Simulation summary

- AgAu2Co (C2/m), uniaxially strained by +0.8% along [100]: GGA-PBEsol maximum first-shell Co–neighbour separation r_max 2.872 Å, strain averaged over the two transverse directions -0.307 %
- AgCo3Ni4 (P2/m): GGA-PBE average volume per atom 11.8 Å³/atom
- O8SiSn3 (P3m1): GGA-PBE harmonic average of the effective mass of holes over crystal directions 3.028 mₑ
- B12BaSi (P4/mmm): GGA-PBEsol (remark: doubtful: the gap is so narrow that the bands may be crossed or inverted) theoretical lowest direct bandgap 0.020 eV
- Li2InAl (Fm-3m): PET-MAD-S 1.6 (machine-learned potential) lowest zone-center optical phonon frequency (negative if imaginary) 132.1 cm^-1
- Cu2I2Se (Pmmm), in the unit cell of Cu2SeBr2: rev-vdW-DF2 D(E) averaged from about 0.2 eV below to about 0.2 eV above EF 0.791 states/eV per atom
- HfSn2SiO8 (Pmmm), +1% biaxial strain in the (001) plane: r²SCAN maximum first-shell Hf–neighbour separation r_max 2.034 Å, lattice strain perpendicular to the (001) planes -0.329 %
- GeO8Si2Sn (Imm2), uniaxially strained by +1% along [010]: optB88-vdW harmonic average of the effective mass of holes over crystal directions 1.503 mₑ, energy relative to the unstrained structure 1.093 meV/atom, σ_uniaxial (tensile > 0) 3.590 GPa
- HfSSe (P3m1), +1.5% (0001) biaxial strain: PBE+D3(BJ) average electron effective mass 0.56 mₑ
- BaGePPd2 (P4mm): GGA-PBE D(E) averaged from about 0.2 eV below to about 0.2 eV above EF 0.417 states/eV per atom
- niobium metal (Nb): optB86b-vdW average volume per atom 18.0 Å³/atom [lab value: volume 18.56 Å³/atom (diffraction)]
- Mg2SSe6Si, atomically thin sheet: r²SCAN (remark: doubtful) electron affinity (EA) 4.75 eV
- CuMnTe2 (P-3m1), under +3% shear between [11-20] and [0001]: GGA-PBE net magnetization 1.00 μ_B/atom
- potassium tetrafluorogallate (KGaF4) (I-4m2): GGA-PBE average electron effective mass 0.67 mₑ
- NiPd4Si8Ti3 (Pm), uniaxially strained by -1.5% along [100]: PET-OMat-S (machine-learned potential) energy relative to the unstrained structure 1.235 meV/atom, σ_uniaxial (tensile > 0) -1.824 GPa
- tetragonal CoLa2O4 (I4/mmm): GGA-PBE net magnetization 0.25 μ_B/atom
- Mo2O12TeW (Cm), -1.5% (001) biaxial strain: GGA-PBEsol maximum first-shell W–neighbour separation r_max 2.134 Å, lattice strain perpendicular to the (001) planes 0.909 %
- HfS8Sn3, atomically thin sheet, under an in-plane biaxial strain of +1%: r²SCAN VBM depth below vacuum 7.15 eV
- La5YO9 (R3): GGA-PBEsol lattice parameter a 6.691 Å, unit-cell parameter c 17.98 Å, mass density 6.628 g/cm^3, average distance from each atom to its closest neighbor 2.354 Å
- B2NP (Cm), -0.75% biaxial strain in the (001) plane: GGA-PBE harmonic average of the effective mass of holes over crystal directions 0.404 mₑ
- AlGaIn2P4 (Fmm2): GGA-PBE mass density 3.984 g/cm^3, average distance from each atom to its closest neighbor 2.431 Å, lattice parameter a 8.091 Å, b lattice parameter 16.22 Å, unit-cell parameter c 11.44 Å
- CHfSiO6 (P1), +3% biaxial strain in the (100) plane, other dimensions held: GGA-PBE harmonic average of the effective mass of holes over crystal directions 2.529 mₑ
- LiMgP (Pnma): GGA-PBEsol harmonic average of the effective mass of holes over crystal directions 0.325 mₑ
- GdCo5 (P6/mmm), -3% uniaxial strain along [0001]: LAK net magnetization 2.57 μ_B/atom [lab value: unstrained GdCo5 (P6/mmm): saturation moment per atom 0.217 μB]
- Hf2NbO8Zr (Pmm2): GGA-PBE enthalpy of formation -3.19 eV atom⁻¹
- Cd2MgTe4Zn (Cm): optB88-vdW (remark: doubtful: it includes the strain energy of another functional's geometry) enthalpy of formation -0.54 eV atom⁻¹
- copper indium diselenide (CuInSe2), atomically thin sheet, in the unit cell of CuInTe2: HSEsol theoretical band gap 1.73 eV
- cubic BaSnO3 (Pm-3m): GLLB-SC (remark: doubtful) harmonic average of the effective mass of holes over crystal directions 1.238 mₑ
- Hf4Nb2CN5 (P-3m1): r²SCAN average volume per atom 11.4 Å³/atom
- t-tellurium, at 1.5 GPa: PBE+D3 lowest zone-center optical phonon frequency (negative if imaginary) 82.26 cm^-1
- AgCu2Pt (P2/m), -1% (001) biaxial strain: EAM (force field) energy relative to the unstrained structure 2.169 meV/atom, mean in-plane stress σ∥ (positive = tensile) -2.602 GPa
- Al3InN4 (Pm-3m): PET-OMat-S (machine-learned potential) average volume per atom 9.8 Å³/atom